[DFT-PBEsol] SnTi2 (P6_3/mmc): volume per atom = 17.7 Å³ per atom [measured: volume = 17.81 Å³/atom (diffraction)]
[DFT (LDA)] Au2MoTa (Cmmm): volume per atom = 16.0 Å³ per atom
[GFN1-xTB (tight binding)] Pb3SnSe4 (R-3m): volume per atom = 25.0 Å³ per atom
[DFT (LDA)] Al2TeS2 (Cc): volume per atom = 23.3 Å³ per atom
[DFT-HSE06] Pt2W (Immm), -0.75% uniaxial strain parallel to [100]: volume per atom = 15.0 Å³ per atom
[CHGNet 0.3.0 (machine-learned potential)] TiCdLiNaO4 (I-4), (001) biaxial strain, ε = +1.5%: volume per atom = 14.1 Å³ per atom
[DFT-PBEsol] InTlKBr3 (Imm2): volume per atom = 34.9 Å³ per atom
[DFT-PBEsol] AuPdZr4 (P4/mmm): volume per atom = 20.0 Å³ per atom
[DFT (LDA)] Sn2Pb2SSe2Te (Pmm2): volume per atom = 27.5 Å³ per atom
[DFT-PBEsol] Li5PSe (P4/mmm): volume per atom = 14.9 Å³ per atom
[DFT-PBEsol] cubic scandium nitride, (110) biaxial strain, ε = +1.5%: volume per atom = 11.4 Å³ per atom [measured: unstrained ScN (Fm-3m): volume = 10.94 Å³/atom (diffraction)]
[DFT-r2SCAN] CdO (Fm-3m), -1.5% biaxial strain in the (110) plane: volume per atom = 12.8 Å³ per atom [measured: unstrained CdO (Fm-3m): volume = 12.95 Å³/atom (diffraction)]
[HISS] SnGa2CdAs4 (I-42m): volume per atom = 25.0 Å³ per atom
[DFT-r2SCAN] TlBiTe2 (R3m): volume per atom = 36.2 Å³ per atom
[BEEF-vdW] Ga2InB2Sb5 (R3m): volume per atom = 26.8 Å³ per atom
[WC] CsRbHCl (R3m): volume per atom = 33.3 Å³ per atom